We ran HSE06+D3 on ordered Ga₀.₈₇₅Al₀.₁₂₅S (P3m1, No. 156) (+2% biaxial strain in the (0001) plane, other dimensions held) and found that its computed lowest direct band-gap energy E_dir is 2.381 eV, its hole conductivity effective mass (directional harmonic mean) is 0.744 mₑ, its elastic strain energy is 7.184 meV per atom and its mean in-plane stress (negative in compression) is 2.713 GPa.
In experiments on Zn2Sr (Imma), the volume is 24.28 Å³/atom (diffraction). We ran PET-OMat-S (machine-learned potential) on Zn2Sr (Fd-3m) and found that its volume per atom is 23.2 Å^3/atom.
When Ti₅Cu₇ (P3̄m1, No. 164) is calculated with r2SCAN meta-GGA, the density of states N(E) averaged over approximately EF ± 0.4 eV is 0.894 states/eV per atom, the spin polarization ratio near the Fermi energy is 5.90 % and the maximum atom-resolved spin moment is 0.853 Bohr magnetons.
We ran HSE06 hybrid DFT on Ba₄Mg₃Li (P4/mmm, No. 123) and found that its volume per atom is 42.7 Å^3/atom.
When CoCuAl (I4mm, No. 107) (+0.75% uniaxial strain along [100]) is calculated with DFT-LDA, the density of states N(E) averaged over approximately EF ± 0.2 eV is 0.486 states/eV per atom and the average Fermi velocity is 3.881 10⁵ m/s.
When HfZr₃STe₇ (P3m1, No. 156) (at 4.5 GPa) is calculated with HSE06+D3(BJ), the computed band gap is 0.00 eV.
When Pb5SnZnSe7 (R3m) is calculated with MACE-MPA-0 (machine-learned potential), the volume per atom is 28.4 Å^3/atom.
We ran DFT (PBEsol) on CaCu₃Si₂ (P6/mmm, No. 191) and found that its volume per atom is 14.9 Å^3/atom.